When TiRh3 (Pm-3m) is calculated with OFR2, the density of states within about 0.4 eV of the Fermi level is 0.900 states/eV per atom. We ran r2SCAN+D3(BJ) on NbS2 (R-3m) and found that its lattice constant a is 3.366 Å, its lattice constant c is 18.07 Å, its density is 4.412 g/cm³, its mean distance to the nearest neighbour is 2.471 Å and its mean distance from Nb to its 6 nearest neighbours is 2.471 Å. As measured, NbS2 (rhombohedral, R3m) has a density of 4.4 g/cm³ (298 K). When tetragonal CdSiP2 (cadmium silicon diphosphide) (I-42d, no. 122) is calculated with GGA-PBEsol, the mean electron mass is 0.34 m_e. We ran Stillinger-Weber (force field) on rhombohedral ordered Zn0.5Cd0.5Se (R3m, no. 160) (superlattice with a 1 + 1 repeat) and found that its volume is 25.1 Å³/atom. When TiNiSi-type MnNiSi is calculated with optB88-vdW, the net moment is 0.89 μB/atom. Measurements on it find a saturation moment per atom of 0.8733 μB (saturation magnetization). We ran MS0 on tetragonal GaVO4 (gallium orthovanadate) (I-4, no. 82) (remark: doubtful) and found that its hole mass (harmonic mean over directions) is 4.598 m_e. When TaAgCu2 (I4/mmm) is calculated with GGA-PBEsol, the volume is 14.1 Å³/atom. When monoclinic ordered RhSn0.5Si0.5S (P2_1, no. 4) (superlattice with a 2 + 2 repeat) is calculated with r²SCAN, the volume is 17.2 Å³/atom. We ran HSE on MoWFe2Pt4 (P4/mmm) (2 + 2 superlattice) and found that its density of states within about 0.4 eV of the Fermi level is 0.376 states/eV per atom, its spin polarisation near the Fermi level is -9.54 % and its largest spin moment on one atom is 3.467 μB. When trigonal Au2In2Sn (P3m1, no. 156) is calculated with TM, the theoretical band gap is 0.00 eV. When SnSb (Pmma) (3 + 3 superlattice) is calculated with GGA-PBEsol (remark: doubtful), the density of states within about 0.4 eV of the Fermi level is 0.463 states/eV per atom. When tetragonal Hf3Au (P4/mmm, no. 123) is calculated with LDA, the theoretical band gap is 0.00 eV. When hexagonal ordered HfRuSi0.5Ge0.5 (P-6m2, no. 187) (superlattice with a 2 + 2 repeat) is calculated with GGA-PBEsol, the density of states within about 0.4 eV of the Fermi level is 0.661 states/eV per atom. We ran r²SCAN on orthorhombic TiMnV4Mo2 (Pmmn, no. 59) (superlattice with a 2 + 2 repeat) and found that its density is 7.459 g/cm³, its mean distance to the nearest neighbour is 2.523 Å, its lattice constant a is 3.017 Å, its lattice constant b is 4.382 Å, its lattice constant c is 16.79 Å and its mean distance from Ti to its 14 nearest neighbours is 2.840 Å. We ran GGA-PBEsol on A15 Ta3Sb and found that its volume is 18.0 Å³/atom. In the lab, it shows a volume of 18.24 Å³/atom (diffraction). We ran GGA-PBEsol on tetragonal CeZrS4 (P4/mmm, no. 123) (superlattice with a 1 + 1 repeat) and found that its volume is 21.1 Å³/atom.